intermetallic CaIrGaSn (Cmc21, orthorhombic) by SevenNet-0 (machine-learned potential) → Hill shear modulus 19.66 GPa, Young's modulus (Voigt–Reuss–Hill average) 53.83 GPa, ν_VRH 0.369, longitudinal acoustic velocity (polycrystalline average) 3.383 km s⁻¹, aggregate shear-wave velocity VS 1.542 km s⁻¹, Debye temperature (elastic) 187.2 K
Hg6S3SeTe2 (Cm, monoclinic) by Stillinger-Weber (force field) → Hill shear modulus 18.27 GPa, Young's modulus (Voigt–Reuss–Hill average) 49.29 GPa, ν_VRH 0.349, longitudinal acoustic velocity (polycrystalline average) 3.135 km s⁻¹, aggregate shear-wave velocity VS 1.510 km s⁻¹, Debye temperature (elastic) 166.0 K
cesium calcium zinc sulfide Cs2CaZn2S4 (C2/m, monoclinic), +2% uniaxial strain along [010] by r2SCAN+D3(BJ)-ATM → computed minimum direct energy gap 3.154 eV
Sr2OTe (P4/nmm, tetragonal), at 2 GPa by MGGAC → reciprocal of the direction-averaged inverse hole effective mass 0.790 m0, median optical excitation energy 6.813 eV
KAg3HgC6N6 (P312, trigonal) by DFT-r2SCAN (remark: doubtful: it relaxed to a cell whose proportions differ from the given one's by over 8%) → volume 20 Å³ per atom
hafnium zirconium tantalum selenide HfZrTaSe6 (P3m1, trigonal), +0.5% biaxial strain in the (0001) plane by HSE06+D3(BJ) → mean density of states in a window of roughly ±0.2 eV centred on EF 0.237 states/eV per atom
hafnium tantalum tungsten oxide HfTaW2O8 (C2/m, monoclinic) by DFT-PBEsol → E_f -2.4 eV atom⁻¹
YAlTa2O8 (P2) by r2SCAN+rVV10 → electron effective mass m* 2.17 m0
Pb4Cu4TeSSe4 (P-1, triclinic), +2.4% biaxial strain in the (100) plane by vdW-DF3-opt2 → volume 23 Å³ per atom
intermetallic Ta3VMn4Co8 (Pm-3m, cubic), +1% biaxial strain in the (111) plane by CHGNet 0.3.0 (machine-learned potential) → volume 13 Å³ per atom
SnGeSSe3 (P3m1, trigonal), +2.4% biaxial strain in the (0001) plane by SevenNet-0+D3(BJ) (machine-learned potential) → volume 24 Å³ per atom
HgGeBi2 (I-42d, tetragonal), +1.6% uniaxial strain along [110] by LAK → computed VBM–CBM gap 0.0 eV
intermetallic MoRu2Al6 (Fmmm, orthorhombic), +1% biaxial strain in the (001) plane by DFT (LDA) → mean density of states in a window of roughly ±0.2 eV centred on EF 0.712 states/eV per atom
Sr2Cu2SnSe5 (C2/m) by WC → mean density of states in a window of roughly ±0.2 eV centred on EF 0.275 states/eV per atom
SnCdSeTe (P63mc, hexagonal) by r2SCAN+rVV10 → density ρ 5.490 g/cm3, mean NN distance 2.754 Å, unit cell dimension a 4.256 Å, c-axis length 16.88 Å, average of the 3 shortest interatomic distances from the Cd site 2.585 Å
iron boride Fe3B (Pnma, orthorhombic), +1% biaxial strain in the (010) plane by HISS → computed VBM–CBM gap 0.0 eV
cadmium manganese telluride CdMnTe2 (Cm, monoclinic) by DFT (LDA) → computed VBM–CBM gap 0.9 eV [lab value: CdMnTe2 (alloy, F-43m): band gap = 2.2 eV (293 K, optical absorption edge)]
potassium molybdenum sulfide K3MoS4 (I-43m, cubic) by MACE-MPA-0 (machine-learned potential) → wavenumber of the lowest-lying optical phonon at the Brillouin zone centre (negative if imaginary) 41.69 cm-1
WPtS3Se (P3m1, trigonal) by r2SCAN+rVV10 → stiffness matrix element C33 35.44 GPa, stiffness matrix element C44 17.38 GPa, ν_VRH 0.228
cesium gold hydride Cs4AuH3 (Fmmm, orthorhombic) by r2SCAN50 → computed minimum direct energy gap 4.551 eV
Nb7Ru (I4/mmm) by DFT-HSE06 → volume 17 Å³ per atom
ScB4P5 (I-4, tetragonal) by PET-MAD-S 1.6+D3(BJ) (machine-learned potential) → Hill shear modulus 46.36 GPa, Young's modulus (Voigt–Reuss–Hill average) 123.4 GPa, stiffness matrix element C11 153.7 GPa, stiffness matrix element C12 99.61 GPa, stiffness matrix element C13 94.42 GPa, stiffness matrix element C33 225.4 GPa
Ag2CuSbTe4 (I-42m, tetragonal) by DFT-r2SCAN → volume 31 Å³ per atom
CuSiF6 (P-31c, trigonal) by DFT-r2SCAN → volume 10 Å³ per atom